First-principles data

With HISS, we obtain for trigonal CaHInSn [P3m1] a calculated smallest valence-to-conduction band gap at the same k-point of 1.772 eV, a hole effective mass (harmonic mean over directions) of 0.119 m_e, a Voigt–Reuss–Hill shear modulus of 24.35 GPa, an E_Hill of 61.02 GPa, a c11 of 98.32 GPa and a c12 of 41.79 GPa.
With B3LYP, we obtain for chalcopyrite P2SnZn [I-42d] ((001) plane strained biaxially by +1%) a calculated smallest valence-to-conduction band gap at the same k-point of 1.885 eV. As measured, unstrained P2SnZn (I-42d) has a band gap of 1.45 eV (298 K).
Calculations on InGa3Al2P6 [Pmm2] with HSE12 yield a calculated smallest valence-to-conduction band gap at the same k-point of 2.337 eV.
With hybrid DFT (HSE06), we obtain for Au2InAlSe4 [I-4] a calculated smallest valence-to-conduction band gap at the same k-point of 0.492 eV and a hole effective mass (harmonic mean over directions) of 0.181 m_e.
Calculations on cubic Hf3N4 with GLLB-SC yield a calculated smallest valence-to-conduction band gap at the same k-point of 2.280 eV. When it is measured, the band gap is 1.8 eV (cubic (c-Hf3N4)).
With hybrid DFT (HSE06), we obtain for ScCu3In2O6 [P-3m1] a calculated smallest valence-to-conduction band gap at the same k-point of 2.838 eV.
With DFT-LDA, we obtain for rhombohedral BaBi2Li4 [R-3m] a calculated smallest valence-to-conduction band gap at the same k-point of 0.737 eV.
With DFT-LDA, we obtain for beta-GaSe [P63/mmc] (at 0.5 GPa) a calculated smallest valence-to-conduction band gap at the same k-point of 0.734 eV. As measured, GaSe (P63/mmc) at ambient pressure has a smallest direct gap of 1.97 eV (powder, diffuse reflectance).